* C$_{3}$H$_{5}$N$_{3}$O$_{4}$ (Cc), at 6 GPa: PET-MAD-S 1.6+D3(BJ) (machine-learned potential) atomic volume 8 A^3/atom; vs measured: C3H5N3O4 (Cc) at ambient pressure: volume = 9.47 Å³/atom (173 K, diffraction)
* Ni$_{4}$S (nickel sulfide) (P$\bar{4}$2$_{1}$c): SevenNet-l3i5 (machine-learned potential) C44 52.60 GPa, ω$_{max}$(Γ) of the simulation cell 373.6 cm⁻¹, Voigt-Reuss-Hill Poisson ratio ν$_{VRH}$ 0.348, speed of sound (longitudinal, polycrystalline) 5.356 km s⁻¹, polycrystalline shear wave velocity 2.586 km s⁻¹, Debye temperature from elastic constants 386.7 K
* orthorhombic BiNiO$_{3}$: PET-OMat-S (machine-learned potential) (remark: without LO-TO splitting) top zone-centre optical mode 500 cm⁻¹
* Ca1 Co1 O8 S2 (C2/m), uniaxial strain ε = +1% along [100]: r2SCANh net spin moment 0.2 μ_B/atom
* CaB2O4 (Cccm): HSE strong-absorption edge at α = 10 × 10⁴ cm⁻¹ 9.796 eV, optical reflectance for 589 nm light 5.894 %, refractive index at a wavelength of 589 nm 1.641, imaginary refractive index (589 nm) 0.000, refractive index at a wavelength of 193 nm 1.764, imaginary refractive index (193 nm) 0.000
* Ti8Cr (I4/mmm): PBEsol+DMFT largest local d moment surviving at long times in the paramagnet 0.344 μB, max. d-shell μ$_{inst}$ 1.993 μB, mass enhancement m*/m 1.274
* Ti$_{4}$CoCu$_{8}$Al$_{3}$ intermetallic (P4/mmm): GGA-PBEsol formation energy per atom -0.1 eV/atom
* Cu1 Hf1 Li1 S4 Zn1 (P222), uniaxially strained by +2% along [010], zero transverse strain: HLE16 directionally averaged hole effective mass (harmonic mean) 2.287 m0